First-principles data

Compound; Space group; System; measured; Functional; Result
tetragonal magnesium zirconium titanium oxide Mg₂ZrTiO₆; P4/mmm, No. 123; at 5 GPa, relaxed from the Cmmm structure; -; rigid-ion Morse (force field); volume 12.2 Å³ per atom
alpha-aluminum fluoride; R3̄c, No. 167; -; volume 10.92 Å³/atom (diffraction); DFT-PBE; volume 11.6 Å³ per atom
cubic intermetallic ThBi; Pm3̄m, No. 221; -; -; PET-OMat-S (machine-learned potential); bulk modulus 74 GPa
rhombohedral lithium hafnium oxide Li₈HfO₆; R3̄, No. 148; (112̄0) biaxial strain, ε∥ = +2.4%, ε⊥ = 0; -; PBE0@PBE; calculated smallest direct gap 7.740 eV
hexagonal sodium antimonide; P6₃/mmc, No. 194; (0001) biaxial strain, ε = +0.75%; -; DFT-r2SCAN; mean electron effective mass 0.12 electron masses
cubic antimony; Pm3̄m, No. 221; -; volume 31.55 Å³/atom (diffraction); DFT-PBE; volume 29.9 Å³ per atom
orthorhombic silicon disulfide; -; (001) biaxial strain, ε = +1.6%; "SiS2 (Ibam): a = 5.564 Å (structure determination, on the paper's own axes); unstrained SiS2 (Ibam): density 2020 kg/m³ (298 K)"; PBE+D3(BJ); "lattice constant a 5.493 Å; lattice constant b 9.717 Å; lattice constant c 5.526 Å; density 2.076 g/cm³; mean distance to the nearest neighbour 2.143 Å; shortest distance from Si to its first shell of neighbours 2.143 Å"
tetragonal titanium tungsten telluride TiWTe₈; P422, No. 89; (001) biaxial strain, ε = -2.4%; -; DFT-PBEsol; strain normal to the (001) plane 0.668 %
orthorhombic intermetallic Pd₃Sn; Pmmn, No. 59; (100) biaxial strain, ε = +1.6%; -; DFT-PBEsol; "density of states within about 0.2 eV of the Fermi level 0.387 states/eV per atom; energy relative to the unstrained cell 6.508 meV/atom; mean in-plane stress, positive in tension 4.055 GPa"
trigonal nickel telluride Ni₅Te₈; P3̄m1, No. 164; (112̄0) biaxial strain, ε = +0.8%; -; PET-OMat-S (machine-learned potential); volume 21.8 Å³ per atom
cubic strontium selenide; Fm3̄m, No. 225; in the unit cell of SrTe; unstrained SrSe (NaCl type, Fm-3m): band gap 3.81 eV (single crystal, 2 K, indirect, X conduction band to Γ valence band); HSE06@PBE; calculated band gap 2.92 eV
OSb₂Te₂; -; atomically thin sheet, biaxially strained in plane by +1.5%; -; DFT-PBE; calculated band gap 1.00 eV
rhombohedral zirconium tungsten carbide Zr₄WC₅; R3̄m, No. 166; (0001) biaxial strain, ε = +2%; -; vdW-DF-C09; volume 12.6 Å³ per atom
hexagonal tungsten arsenide WAs; P6₃mc, No. 186; -; -; SCAN; density of states within about 0.2 eV of the Fermi level 0.930 states/eV per atom
tetragonal tantalum molybdenum nitride Ta₃Mo₃N₄; P4mm, No. 99; -; -; DFT-PBEsol; volume 11.4 Å³ per atom
rock-salt PbTe; Fm-3m; +1.2% uniaxial strain along [001]; unstrained PbTe (Fm-3m): volume 29.18 Å³/atom (diffraction); MACE-MPA-0 (machine-learned potential); volume 35.7 Å³ per atom